- Mg3Be3NiO8 in C2/m: MACE-MPA-0+D3(BJ) (machine-learned potential) volume 8.4 Å³ per atom
- orthorhombic S₃Sc₄Sn in Cmmm: PET-MAD-S 1.6 (machine-learned potential) volume 19.5 Å³ per atom
- monoclinic GaInK₂S₄ in Pc: PBEsol volume 26.6 Å³ per atom
- rhombohedral LaO₃Sc in R3̄c: r2SCAN volume 13.4 Å³ per atom; vs measured: LaO3Sc (Pnma): volume 13.31 Å³/atom (diffraction)